KMgBi, (100) film, about 7 Å thick (on the ordered crystal's own axes), with Tl for the outermost K by r²SCAN -> electron affinity (EA) 4.09 eV
3R-WS2 (R3m), sheet, 2 layers by optB88-vdW (remark: doubtful) -> IP 5.48 eV [measured: WS2 (R3m): ionisation energy 5.74 eV (film, 1 layer)]
antifluorite potassium sulfide, (111)-oriented surface, 4.2 Å film by HSE06@PBE -> theoretical electronic band gap 2.81 eV
rock-salt LaAs (Fm-3m), Ca substituting for La, 6.25% Ca by revPBE+D3(BJ) -> D(E) averaged from about 0.4 eV below to about 0.4 eV above EF 0.201 states/eV per atom
Hg₃Zn₂CdS₃Se₃ (P31m) by r²SCAN -> theoretical Eg^dir 0.532 eV
γ-copper(I) bromide (F4̄3m), (110)-oriented surface, 15.8 Å film by r²SCAN (remark: doubtful: the cells may differ in a second way, such as a distortion that only some of them made, so their differences needn't come from the stated change) -> electron affinity (EA) 4.01 eV
rhombohedral lanthanum aluminate by optB88-vdW -> enthalpy of formation -3.68 eV atom⁻¹ [measured: formation enthalpy -3588 kJ/mol for La2Al2O6 (298 K)]
Zn₄Ge₂SnSiN₈ (P1) by PBE -> maximum zone-centre phonon frequency ω_max of the modelled cell 803.7 1/cm, ΔH_mix relative to Zn₂GeSiN₄ (Pc) and Zn₂GeSnN₄ (Pc) -0.384 meV/atom, hole effective mass mh* harmonically averaged over directions 0.508 mₑ
Hf₂ZrAl (Pmm2), Sc_Hf (next to 4 Al, 6 Hf and 2 Zr), 1 in 16 by r²SCAN -> D(E) averaged from about 0.4 eV below to about 0.4 eV above EF 0.881 states/eV per atom
ZrHf₃O₈ (C2/m) by optB88-vdW -> mean atomic volume 12.8 Å³ per atom
Sn4Ge2HfSiO16 (Fmmm) by HSE06@PBE -> theoretical largest energy gap near the Fermi level 2.813 eV, theoretical energy separation between the highest filled and lowest empty states 2.813 eV
Sr₂HfO₄ (Pbam), (010)-oriented surface, 15.5 Å film by PET-OMAD-S (machine-learned potential) -> γ_surf 1.21 J m-2